| Crystal | Symmetry | Case | Method | Result | observed |
|---|---|---|---|---|---|
| cubic SbF$_3$ | Fm-3m | - | WC | volume 11.1 Å³ per atom | SbF3 (Ama2): volume = 16.76 Å³/atom (diffraction) |
| Cs2PdI6 | I4/mmm | -1% biaxial strain in the (001) plane | WC | volume 38.4 Å³ per atom | - |
| tetragonal zirconium cobalt nickel silicide (ZrCoNiSi$_2$) | I-4m2 | - | DFT (PBEsol) | density of states within about 0.2 eV of the Fermi level 0.706 states/eV per atom; spin polarisation near the Fermi level 9.85 %; largest spin moment on one atom 0.353 μB | - |
| ScBP2 | P-3m1 | - | AM05 | density of states within about 0.2 eV of the Fermi level 0.273 states/eV per atom | - |